Calculated properties

Q: What does r2SCAN+rVV10 give for Y5Ru2Te2 [Cmcm]?
A: The states at Fermi level with spin-orbit coupling is 0.35 per eV per atom.

Q: What does r²SCAN give for Sc4InC2Bi [P-6m2]?
A: The mean Bader basin volume (Sc) is 11.1 Å³, the mean Bader basin volume (In) is 34.3 Å³, the mean Bader basin volume (C) is 18.6 Å³ and the mean Bader basin volume (Bi) is 33.5 Å³.

Q: What does r²SCAN give for La3ThPa2N6 [C2/m]?
A: The resistivity times mean free path along worst axis is 25.7 ×10⁻¹⁶ Ω m².

Q: What does r2SCAN+rVV10 give for Ba3Zn2Sb4 [C2/m]?
A: The electrons per atom (filled shells, Ba 5p) is 6.0, the band centre from the Fermi level (filled shells, Ba 5p) is -13.97 eV, the electrons per atom (filled shells, Zn 3d) is 10, the band centre from the Fermi level (filled shells, Zn 3d) is -7.61 eV, the electrons per atom (filled shells, Sb 5s) is 1.8 and the band centre from the Fermi level (filled shells, Sb 5s) is -9.22 eV.

Q: What does r2SCAN + SOC give for Ti2CoCu [P4/mmm]?
A: The orbital moments (spins along c, Ti) is -0.008 μB, the orbital moments (spins along c, Co) is 0.044 μB, the orbital moments (spins along c, Cu) is 0.004 μB, the orbital moments (spins along a, Ti) is -0.008 μB, the orbital moments (spins along a, Co) is 0.045 μB and the orbital moments (spins along a, Cu) is 0.004 μB.

Task: estimate the HSE06 result for Sc4Se5S [C2/m].
Answer: calculated band gap 0.4 eV

Q: What does r2SCAN+U give for Ba3CoScO6 [R-3c]?
A: The hole mass (in the ab plane) is 11 m_e and the hole mass (along c) is 4.6 m_e.

Q: What does r²SCAN give for Cr2CAs [R-3m]?
A: The bulk modulus is 167 GPa.

Q: What does r²SCAN give for LiCePO [P4/nmm]?
A: The electron mass (in the ab plane) is 16 m_e and the electron mass (along c) is 20 m_e.

Q: What does r²SCAN give for U2RhC2 [I4/mmm]?
A: The band centre from the Fermi level (filled shells, C 2p) is -2.86 eV.

Task: estimate the r²SCAN result for ScMg3 [Fm-3m].
Answer: nearest neighbours (Mg–Mg) 3.08 Å and nearest neighbours (Sc–Mg) 3.08 Å

Task: estimate the r²SCAN result for Rh2ZnAl [Pmma].
Answer: absorption of a small sphere in water (400 to 700 nm) 18 μm²/μm³ and absorption of a small sphere in water (700 to 1350 nm) 7.5 μm²/μm³

Task: estimate the HSE06 result for NiGeS [Pca21].
Answer: calculated band gap 0.4 eV

Q: What does HSE06 give for V6O5F19 [P1]?
A: The calculated least direct gap is 3.50 eV.

Task: estimate the r2SCAN shifted to the HSE06 gap result for RaSrTa2O7 [Immm].
Answer: refractive index at long wavelengths 2.02, electronic permittivity 4.07, refractive index at 589 nm 2.06, birefringence at long wavelengths 0.030, birefringence at 589 nm 0.029 and Abbe number 32

Q: What does r²SCAN give for YMgSe2 [R3m]?
A: The interband ε2 (0.5 eV) is 0.00, the interband ε2 (0.75 eV) is 0.00, the interband ε2 (1 eV) is 0.00, the interband ε2 (1.25 eV) is 0.44, the interband ε2 (1.5 eV) is 5.9 and the interband ε2 (2 eV) is 4.6.

Q: What does r2SCAN+rVV10 give for V3S2 [I4/mmm]?
A: The reflectance (450 nm) is 47 %, the reflectance (550 nm) is 45 %, the reflectance (633 nm) is 49 % and the reflectance (650 nm) is 50 %.

Q: What does r²SCAN give for NiCu3 [Cmmm]?
A: The colour CIELAB (L*) is 85, the colour CIELAB (a*) is 1, the colour CIELAB (b*) is 4 and the colour CIELAB (C*) is 4.

Q: What does r²SCAN give for ScMgSn2 [P4/mmm]?
A: The states at the Fermi level is 0.54 per eV per atom.

Task: estimate the r2SCAN+rVV10 result for C13H4F5N [P-1].
Answer: formation energy -0.4 eV per atom

Q: What does r²SCAN give for Ba2Ir2Al3 [C2/m]?
A: The nearest neighbours (Ir–Al) is 2.54 Å and the nearest neighbours (Ba–Ir) is 3.17 Å.

In the lab, ZrO2 (Pbca) shows a bulk modulus of 220 GPa (high-pressure orthorhombic-I, powder, isothermal, zero-pressure value from 10-25 GPa data, derivative assumed 5, static compression). In the lab, ZrO2 (P21/c) shows a Young's modulus of 244 GPa (powder, compiled measurements extrapolated to zero porosity). In the lab, ZrO2 (monoclinic, P21/c) shows a shear modulus of 97 GPa (polycrystal, extrapolated to zero porosity). In the lab, ZrO2 (phase not stated) shows a Poisson's ratio of 0.31 (engineering ceramic) and a density of 6.1 g/cm³ (structural zirconia ceramic).
Task: estimate the r²SCAN result for orthorhombic-I ZrO2 [Pbca].
Answer: shear modulus 95.0 GPa, Young's modulus 247 GPa, Poisson ratio 0.30, density 5.77 g/cm³, hydrostatic bulk modulus 203 GPa and universal anisotropy index 0.47

Task: estimate the r²SCAN result for Y2PdPt [Pmc21].
Answer: volume 22 Å³ per atom

Task: estimate the r²SCAN result for Ba4Au3Ga [Pmm2].
Answer: interband ε2 (3 eV) 5.0 and interband ε2 (5 eV) 5.8

Q: What does r2SCAN+rVV10 give for C10H14N8NiO2 [C2/m]?
A: The energy above hull is 225 meV/atom, the cohesive energy is 4.66 eV/atom and the density is 1.60 g/cm³.

Q: What does r²SCAN give for La2RuIr3As4 [P-4m2]?
A: The unscreened plasma energy of free electrons is 3.25 eV, the least unscreened plasma energy over polarisations is 2.19 eV, the lowest plasmon is 17.77 eV, the sunlight absorbed by an opaque piece is 50 %, the daylight through a 10 nm film is 28 % and the width of hyperbolic range is 0.00 eV.

Task: estimate the r2SCAN+rVV10 result for SnAs2Po4 [R-3m].
Answer: electrons per atom (filled shells, Sn 5p) 2.1, band centre from the Fermi level (filled shells, Sn 5p) -3.44 eV, electrons per atom (filled shells, Po 6p) 4.0 and band centre from the Fermi level (filled shells, Po 6p) -2.95 eV

Task: estimate the r²SCAN result for Mo2C [Pnnm].
Answer: elastic constant (C44) 157 GPa, elastic constant (C55) 148 GPa and elastic constant (C66) 200 GPa

Task: estimate the r²SCAN result for Ba2Pd12Si7 [P-6].
Answer: colour CIELAB (L*) 78, colour CIELAB (a*) 3, colour CIELAB (b*) 6 and colour CIELAB (C*) 7

Task: estimate the r²SCAN result for Hf3MnN [Cmcm].
Answer: states at Fermi level with spin-orbit coupling 0.65 per eV per atom and cohesive energy with spin-orbit coupling 6.07 eV/atom

Task: estimate the r²SCAN result for Sr2Pt4InSn3 [P-4m2].
Answer: colour CIELAB (L*) 83, colour CIELAB (a*) -6, colour CIELAB (b*) 11 and colour CIELAB (C*) 12

Q: What does r²SCAN give for Ca3Zn2In4 [C2/m]?
A: The nearest neighbours (Zn–In) is 2.72 Å, the nearest neighbours (Ca–In) is 3.21 Å and the nearest neighbours (Ca–Zn) is 3.25 Å.